Computed values

We ran DFT-LDA on 2H-tungsten disulfide and found that its elastic stiffness c33 is 76.96 GPa, its elastic stiffness c44 is 28.29 GPa and its Poisson's ratio (Voigt–Reuss–Hill average) is 0.196. When ordered W0.75Mo0.25Se0.75Te1.25 (Pm, #6) (uniaxial strain ε = -0.8% along [010]) is calculated with r²SCAN+D3(BJ), the longest Se–X distance (X = first-shell neighbor) is 2.704 angstrom. When MnFe2Ni3P2 (C2, #5) is calculated with GGA-PBE, the average volume per atom is 11.2 A^3/atom. We ran DFT-LDA on Y2Ni2SiTe (R3m, #160) and found that its conduction-band effective mass is 0.56 mₑ. When Ga5AsSb4 (I-4m2) (+2% biaxial strain in the (110) plane) is calculated with GGA-PBE, the lattice parameter along the a axis is 4.347 angstrom, the length of lattice vector c is 31.11 angstrom, the mass density is 5.149 g/cm3, the ⟨d_NN⟩ is 2.662 angstrom, the minimum distance from Ga to its nearest neighbors is 2.583 angstrom and the longest Ga–X distance (X = first-shell neighbor) is 2.697 angstrom. We ran MS2 on HfTiVN3 (P3m1, #156) (biaxially strained by +1.6% in the (10-10) plane) and found that its density of states within about 0.2 eV of the Fermi energy is 0.494 states/eV per atom. When Pt3TeO6 (R3, #146) is calculated with SCAN (remark: doubtful: the gap is so narrow that the bands may be crossed or inverted), the theoretical minimum direct band gap is 0.022 eV. We ran GGA-PBE on Ga2AlN3 (P3m1, #156) ([1-100], [0001] shear strain component = +6.75%) and found that its conduction-band effective mass is 0.19 mₑ. We ran GGA-PBE on K3NaLi4S4 (P-43m) (remark: doubtful) and found that its harmonic mean of the directional hole effective masses is 1.696 mₑ. When zinc telluride is calculated with DFT-LDA, the average volume per atom is 27.9 A^3/atom. Measurements on it find a volume of 28.22 Å³/atom (diffraction). We ran rev-vdW-DF2 on ordered GeS0.5Se0.25Te0.25 (Pm, #6) (remark: doubtful) and found that its conduction-band effective mass is 0.44 mₑ. We ran MACE-MPA-0 (machine-learned potential) on InAlO3 (R3c, #161) (at the lattice parameters of GaAlO3) and found that its lowest ω_opt(Γ) (< 0 if imaginary) is 151.0 cm^-1. When RhPd2 (C2/m, #12) (uniaxial strain ε = -2.25% along [100]) is calculated with PET-MAD-S 1.6 (machine-learned potential), the strain-induced change in total energy is 4.834 meV atom⁻¹ and the uniaxial tensile stress (negative in compression) is -4.723 GPa. We ran r²SCAN on HfTa2NbC4 (P2/m) (+3% shear strain between [010] and [001]) (remark: doubtful: a label or description may not fit the structure that was computed) and found that its density of states within about 0.2 eV of the Fermi energy is 0.302 states/eV per atom, its strain-induced change in total energy is 7.110 meV atom⁻¹ and its shear stress τ is 6.609 GPa. We ran GGA-PBEsol on ordered Hf0.5Ti0.5Si (P21/m, #11) (uniaxial strain ε = -0.8% along [001]) and found that its longest Ti–X distance (X = first-shell neighbor) is 2.811 angstrom and its average lateral strain is 0.230 %. We ran PET-OMat-S (machine-learned potential) on NbZr2O6 (P-3m1, #164) (+1% biaxial strain parallel to (11-20), zero out-of-plane strain) and found that its strain-induced change in total energy is 3.352 meV atom⁻¹ and its average in-plane normal stress (+ tensile, − compressive) is 4.838 GPa. We ran SCAN on ZrCu2Hg (Fm-3m, #225) and found that its density of states within about 0.2 eV of the Fermi energy is 0.307 states/eV per atom and its mean Fermi speed is 6.118 10⁵ m/s. We ran GGA-PBEsol on an ultrathin sheet of ordered Sn0.5Ge0.5Bi2Te4 (remark: doubtful) and found that its valence band maximum below the vacuum level is 5.09 eV. We ran PET-MAD-S 1.6 (machine-learned potential) on thallium arsenic selenide (R3m, #160) (biaxially strained by -1% in the (10-10) plane) and found that its average volume per atom is 30.2 A^3/atom. As measured, unstrained Tl3AsSe3 (R3m) has a volume of 28.50 Å³/atom (diffraction). When Hf3Ta3BC5 (Cm, #8) (biaxially strained by -0.8% in the (001) plane) is calculated with GGA-PBE, the density of states within about 0.4 eV of the Fermi energy is 0.263 states/eV per atom. When ZrRuGe2Si2 (C2) is calculated with GGA-PBEsol (remark: doubtful), the density of states within about 0.2 eV of the Fermi energy is 0.234 states/eV per atom. We ran r²SCAN+D3(BJ)-ATM on KF (Fm-3m) (-1% uniaxial strain along [001]) and found that its theoretical minimum direct band gap is 7.013 eV. In the lab, unstrained KF (rocksalt, Fm-3m) shows a band gap of 10.7 eV. We ran WC on ordered Cd0.75Zn0.25Se (P3m1, #156) ([11-20], [1-100] shear strain component = +1.5%) and found that its conduction-band effective mass is 0.07 mₑ. When MgTaReZn (F-43m, #216) is calculated with GGA-PBE, the average volume per atom is 16.3 A^3/atom. We ran GFN1-xTB (tight binding) on ordered WS1.5Se0.5 (P3m1, #156) and found that its conduction-band effective mass is 0.60 mₑ. We ran PET-OMat-S (machine-learned potential) on Li2PbHfSe4 (Pmm2, #25) (at a pressure of 2 GPa) and found that its average volume per atom is 22.9 A^3/atom. We ran GFN1-xTB (tight binding) on tungsten sulfoselenide (P-6m2, #187) (uniaxial strain ε = -0.75% along [11-20]) and found that its harmonic mean of the directional hole effective masses is 0.735 mₑ, its strain-induced change in total energy is 0.604 meV atom⁻¹ and its uniaxial tensile stress (negative in compression) is -1.455 GPa. We ran PET-OMat-S (machine-learned potential) on Mo3Sb7 (Im-3m) (at 2 GPa) and found that its average volume per atom is 22.1 A^3/atom. We ran MACE-MPA-0 (machine-learned potential) on YLiOS (P3m1, #156) and found that its heat of formation is -2.34 eV per atom. We ran GGA-PBE on VZn2Ge (P4/mmm, #123) and found that its net magnetization is 0.23 μB per atom. When InGa2Al3As6 (Pm) is calculated with r²SCAN, the heat of formation is -0.52 eV per atom. When MgCdTe2 (I-42d) (+2% uniaxial strain along [001]) is calculated with GGA-PBEsol, the strain-induced change in total energy is 0.953 meV atom⁻¹ and the uniaxial tensile stress (negative in compression) is 0.467 GPa.